Calculated properties

r2SCAN gives a Nb4NiGa(101) slab (P4/mcc) (spin-paired calculation) a work function of 4.13 eV.
r2SCAN gives the (10-10) surface of GeSi3O8 (P3221) an ionization energy of 8.05 eV.
r2SCAN predicts that RbTl3(IO3)6 (P-1) has a density of 5.88 g/cm³, an energy above competing phases of -1 meV/atom and a cohesive energy of 2.92 eV/atom.
r2SCAN gives a dilute Cr impurity in FeIr2 (Immm) a heat of solution of Cr of -0.73 eV, a heat of solution of Cr at saturation of 0.19 eV and a change of volume by one atom of Cr of 0.6 Å³.
r2SCAN predicts that Fe2Co (I4/mmm) has a largest atomic moment of 2.94 μB, a magnetisation of 2.51 T, a size of the spin polarisation at Fermi level of 14 % and a lead of parallel spins over the best other order of 279 meV per magnetic atom. Experiment gives Fe2Co (phase not stated) a saturation magnetisation of 2.43 T (298 K, saturation induction, approximate composition).
HSE06 gives BaWO4-II a formation energy of -2.64 eV per atom. When BaWO4 (I41/a) is measured, the formation enthalpy is -407.7 kcal/mol (298 K).
the study of adsorption in BEEF-vdW (on RPBE's structures) predicts that a Cu3Ru4O12(100) slab (Im-3) has a spread of the adsorption energy of O over BEEF-vdW's ensemble of 0.21 eV, a spread of the adsorption energy of OOH over BEEF-vdW's ensemble of 0.34 eV and a spread of the adsorption energy of O less that of OOH over BEEF-vdW's ensemble of 0.19 eV.
r2SCAN gives Sr2AgScO4 (P4/mmm) a computed band gap of 2.28 eV.
r2SCAN+U gives SrFe2(PO4)2 (P21/c) a largest atomic moment of 3.43 μB, a magnetisation of 0.00 T and a lead of parallel spins over the best other order of -3 meV per magnetic atom.
r2SCAN predicts that ScTi5N4 (C2/m) has a magnetic moment of 0.00 μB per atom.
r2SCAN gives YMoNF (Pnma) (spin-paired calculation) a volume of 16.1 Å³ per atom.
r2SCAN predicts that VPt8 (I4/mmm) has a shear modulus of 88 GPa and a Young's modulus of 239 GPa.
r2SCAN gives a LaNi3Zn2(10-10) slab (P6/mmm) (remark: on the LaNi side of (10−10), next to La and Ni) an energy of H2S's fragments side by side in r2SCAN of -3.61 eV.
HSE06 gives HoAuSeS (P3m1) (remark: 4f levels left out) a computed band gap of 1.70 eV.
HSE06 with spin-orbit coupling gives BiZrO4 (P-1) an excess of the least direct gap over the band gap by HSE06 with spin-orbit coupling of 0.00 eV and a narrowing of HSE06's band gap by spin-orbit coupling of 0.00 eV.
r2SCAN predicts that K2GeAs2 (Ibam) has a bulk modulus of 23 GPa.
the study of adsorption in HSE06 (starting from r2SCAN's structures) gives a Zn2MnTa2O8(100) slab (C2/c) an adsorption energy of CO by HSE06 of -0.20 eV.
r2SCAN+rVV10 gives FePdSb6 (Pn-3) a bulk modulus of 93 GPa.
r2SCAN predicts that Ti4C3P (R-3m) has a magnetic moment of 0.00 μB per atom.
RPBE predicts that a L11 PtCu(01-12) slab (R-3m) (remark: on (01−12), nearest to Pt) has a barrier to splitting gaseous H2 in RPBE of 0.11 eV and a transition-state energy for splitting H2 in RPBE of 0.11 eV.
r2SCAN gives Ti2Rh5Sn (Pbam) a formation energy of -0.79 eV per atom.
an optimally tuned hybrid gives olivine-type LiScSiO4 a computed band gap of 8.29 eV.
PBEsol predicts that a Ca7Ga3N2(010) slab (Cmmm) has a surface energy of 0.73 J/m².
PBEsol gives Al7C3N3 (P63mc) a volume of 11.1 Å³ per atom. As measured, it has a volume of 10.99 Å³/atom (diffraction).
r2SCAN+rVV10 predicts that Al7TaSi16O42(O2)3 (P1) (no spin) has a density of 3.05 g/cm³ and a cohesive energy of 6.39 eV/atom.
r2SCAN gives a Cd2Ti3O8(11-21) slab (P63mc) a surface energy of 1.02 J/m².
r2SCAN predicts that LiIn11(PF6)12 (P-3m1) has a magnetic moment of 0.00 μB per atom.
r2SCAN predicts that Zn2AlO2N (Cmc21) has a magnetic moment of 0.00 μB per atom.
r2SCAN predicts that a LuNiRu(103) slab (Imma) (spin-paired calculation) has a work function of 3.71 eV.
r2SCANh predicts that TlCu7Ge8O8N8 (Cm) has a magnetic moment of 0.00 μB per atom.
r2SCAN+rVV10 gives Y4In2N (I4/mmm) a shear modulus of 33 GPa and a Young's modulus of 87 GPa.
DD-r2SCANH with spin-orbit coupling predicts that WMo3Se8 (P-6m2) has a computed band gap of 1.30 eV.